Q: What does LAK give for Si₂CGe [P4̄m2]?
A: The density of states within about 0.2 eV of the Fermi energy is 0.117 states/eV per atom.

Q: What does r2SCAN give for NbWS₄ [P6̄m2]?
A: The density of states within about 0.2 eV of the Fermi energy is 0.418 states/eV per atom.

Q: What does rigid-ion Morse (force field) give for BaSnTi2O7 [Imma]?
A: The cell volume per atom is 12.5 Å3/atom.

Task: estimate the PBE result for CuFe₂Co₂Ni₇ [P4̄m2] ([110]–[001] shear strain: +3.38%).
Answer: magnetic moment per atom 1.03 μ_B/atom

Q: What does GFN1-xTB (tight binding) give for NbW3Se8 [Imm2] (at 6 GPa)?
A: The theoretical bandgap energy is 0.00 eV.

Q: What does SCAN give for SnPbZrNbO₆ [Imm2] (uniaxial strain ε = +3% along [100])?
A: The density of states within about 0.2 eV of the Fermi energy is 0.247 states/eV per atom.

Task: estimate the PBEsol result for InBNSb [P3m1] ((112̄0) biaxial strain, ε∥ = +1.5%, ε⊥ = 0) (remark: doubtful).
Answer: Fermi-surface average of vF 3.664 10⁵ m/s

Q: What does PBEsol give for Y₃In₂Al₃N₈ [Cm] (-2.4% equibiaxial strain in (001)) (remark: doubtful)?
A: The me* is 0.46 mₑ.

Q: What does LDA (VWN) give for Cd₂HgS₃ [I4̄m2]?
A: The theoretical Eg^dir is 0.261 eV.

Q: What does r2SCAN give for Al₃P₂As [P3̄m1]?
A: The mass per unit volume is 3.601 g/cc, the mean distance to the closest neighbouring atom is 2.532 Å, the unit-cell edge length a is 3.598 Å, the c is 8.960 Å and the Al-site bond length averaged over the 6 nearest neighbours is 2.559 Å.

Q: What does PBE give for Ag₃In₃SnSb [Pm] (+1.2% equibiaxial strain in (010))?
A: The cell volume per atom is 25.0 Å3/atom.

Task: estimate the r2SCAN result for GeSi₅ [P3m1].
Answer: wavenumber of the lowest-lying optical phonon at the Brillouin zone centre (negative if imaginary) 90.16 cm⁻¹

Task: estimate the r2SCAN result for Ga₄Al₄P₃As₅ [Pm] (uniaxial strain ε = +0.8% along [010]).
Answer: theoretical bandgap energy 1.43 eV

Task: estimate the MACE-MPA-0 (machine-learned potential) result for CsRbI₂ [P3̄m1] (using the CsRbBr₂ cell parameters).
Answer: wavenumber of the lowest-lying optical phonon at the Brillouin zone centre (negative if imaginary) 62.76 cm⁻¹

Q: What does PBE+D3(BJ) give for VW₂NbS₈ [Pmm2]?
A: The cell volume per atom is 17.5 Å3/atom.

Task: estimate the PET-OMat-S (machine-learned potential) result for ZnCuSi₂ [Pmn2₁] (remark: without LO-TO splitting).
Answer: ω_max(Γ) 339 cm⁻¹

Q: What does PBEsol give for RhCuAl₂ [P4/mmm] (-1% equibiaxial strain in (001)) (remark: without LO-TO splitting)?
A: The ω_max(Γ) is 366 cm⁻¹.

Q: What does r2SCAN give for Y₂Pd₂Pb [P4/mbm] (uniaxial strain ε = -0.5% along [001]) (remark: doubtful)?
A: The density of states within about 0.2 eV of the Fermi energy is 0.498 states/eV per atom.

Q: What does PBEsol give for GaBAs₂ [R3m]?
A: The wavenumber of the lowest-lying optical phonon at the Brillouin zone centre (negative if imaginary) is 82.07 cm⁻¹.

In the lab, WSSe (P3m1) shows an optical gap of 1.9 eV (film, 1 layer, 0 K, photoluminescence).
Task: estimate the HSE06 result for WSSe [P-6m2] (P-6m2 order with 5% unlike pairs).
Answer: theoretical bandgap energy 1.07 eV

Q: What does PBE+D3(BJ) give for BiYO2Te [I4mm] (+1.6% uniaxial strain along [100])?
A: The wavenumber of the lowest-lying optical phonon at the Brillouin zone centre (negative if imaginary) is 57.07 cm⁻¹ and the one-third of the trace of the high-frequency dielectric tensor is 11.41.

Task: estimate the rSCAN result for MnFe2Ni3 [P4/mmm] (+1% biaxial strain in the (001) plane).
Answer: magnetic moment per atom 1.82 μ_B/atom

Q: What does PBEsol give for Sn₂GeSi [R3m]?
A: The cell volume per atom is 29.0 Å3/atom.

Task: estimate the PBE+D3(BJ) result for WMo₂S₆ [P3m1] (uniaxial strain ε = -2% along [112̄0]).
Answer: cell volume per atom 17.0 Å3/atom